Task: estimate the HSE06 result for CsCdAs [No. 129].
Answer: calculated VBM–CBM gap 0.80 eV

Task: estimate the PBE result for AgPb2SbTe4 [Cmmm].
Answer: magnetic moment per atom 0.00 μ_B/atom

Task: estimate the r²SCAN result for BaLaAgS₃ [No. 63].
Answer: V/N 26.4 Å³ per atom

Task: estimate the r²SCAN+rVV10 result for BaCd2TlSb3 [Imm2].
Answer: magnetic moment per atom 0.00 μ_B/atom

Q: What does PBE0 give for B₂SO₆ [No. 192]?
A: The calculated VBM–CBM gap is 9.45 eV.

Q: What does r²SCAN give for RbMg₃Co₂Tl₆ [No. 191]?
A: The enthalpy of formation is 0.08 eV atom⁻¹.

Task: estimate the r²SCAN result for Tl₂CrF₆ [No. 164].
Answer: highest magnetic moment on any atom 1.62 Bohr magnetons, magnetization 0.00 T and lowest energy among non-FM spin configurations, referenced to FM 0.0 meV per magnetic atom

Q: What does PBE give for yttrium oxytungstate [No. 4]?
A: The V/N is 13.6 Å³ per atom.
When Y2WO6 (P212121) is measured, the volume is 13.01 Å³/atom (diffraction).

Q: What does r²SCAN give for PaUO5 [Pmma]?
A: The V/N is 16.1 Å³ per atom.

Q: What does G0W0 with spin-orbit coupling give for RbLu₂ScO₅ [No. 160]?
A: The calculated VBM–CBM gap is 5.53 eV.

Task: estimate the r²SCAN+rVV10 result for Cs4CrP2Cl [I4/m].
Answer: V/N 33.5 Å³ per atom

Task: estimate the HSE06 result for Rb₂Pd₃Te₄ [No. 166].
Answer: calculated direct band gap 1.26 eV

Task: estimate the PBE result for NdCrB₂S [No. 156] (remark: 4f moments left out).
Answer: magnetic moment per atom 0.00 μ_B/atom

Task: estimate the HSE06 result for SrCa₂H₄Te [No. 99].
Answer: calculated direct band gap 2.34 eV

Q: What does diffusion Monte Carlo on cohesion (with LDA's fixed nodes) give for ClO2F3 [Pnma]?
A: The atomisation energy per atom calculated with diffusion QMC is 1.57 eV atom⁻¹.

Q: What does r²SCAN give for Hf₆Ti₂P [No. 189] (spin polarisation off)?
A: The V/N is 19.9 Å³ per atom.

Q: What does r²SCAN give for Cs2RbCeCl6 [Fm-3m]?
A: The magnetic moment per atom is 0.10 μ_B/atom.

Q: What does HSE06 give for LiBiO₂ [No. 99]?
A: The calculated direct band gap is 2.57 eV.

Q: What does r²SCAN+rVV10 give for PtTcCl₆ [No. 2]?
A: The V/N is 23.6 Å³ per atom.

Q: What does HISS give for lithium fluoride [No. 225]?
A: The calculated bandgap energy Eg from HISS is 13.00 eV and the calculated Eg^dir − Eg (HISS) is 0.00 eV.
When it is measured, the band gap is 13.6 eV (direct, at zone centre).

Task: estimate the r²SCAN+U result for Tl2MnF6 [P4/nmm].
Answer: energy relative to competing phases 70 meV atom⁻¹

Q: What does PBE against the same structure give for BaMg₂Sb₂ [No. 139] (compare: structure)?
A: The PBE energy above the lower-lying structure in the trial's report is 36 meV atom⁻¹.

Task: estimate the PBE result for TlSr2I5 [I4/mcm].
Answer: crystal density 5.13 g/cm³, energy relative to competing phases 51 meV atom⁻¹ and E_coh 2.89 eV atom⁻¹
Experimentally, TlSr2I5 (P21/c) has a density of 5.3 g/cm³ (single crystal, approximate, Eu-doped).

Task: estimate the r²SCAN+rVV10 result for Ni₅V₂O₁₂ [No. 2].
Answer: V/N 10.3 Å³ per atom

Q: What does HSE06 give for Bi₂SeS₂ [No. 166]?
A: The calculated direct band gap is 1.35 eV.

Q: What does HSEsol give for Rb₂CuI₃ [No. 62]?
A: The calculated direct band gap is 3.54 eV, the calculated band gap with SOC is 3.35 eV, the crystal density is 4.41 g/cm³ and the energy relative to competing phases is 3 meV atom⁻¹.

Q: What does r²SCAN give for K₇CuF₉ [No. 123]?
A: The V/N is 17.3 Å³ per atom.

Task: estimate the r²SCAN+rVV10 result for beta-titanium(III) chloride.
Answer: crystal density 2.69 g/cm³, energy relative to competing phases -71 meV atom⁻¹ and E_coh 4.19 eV atom⁻¹
Experimentally, TiCl3 (hexagonal) has a density of 2.64 g/cm³ (298 K). Experimentally, TiCl3 (phase not stated) has a cohesive energy of 3.93 eV per atom (heats of formation).

Q: What does r²SCAN give for ThZr₂O₆ [No. 162]?
A: The enthalpy of formation is -3.77 eV atom⁻¹.

Task: estimate the r²SCAN result for Cs2HgPdCl6 [Fm-3m].
Answer: highest magnetic moment on any atom 0.83 Bohr magnetons, magnetization 0.00 T, absolute DOS spin polarization at EF 0.0 % and lowest energy among non-FM spin configurations, referenced to FM -63 meV per magnetic atom

Q: What does PBE give for HfWO₅ [No. 63]?
A: The enthalpy of formation is -2.73 eV atom⁻¹.

Task: estimate the r²SCAN+U result for CsCo₂F₇ [No. 140].
Answer: V/N 15.0 Å³ per atom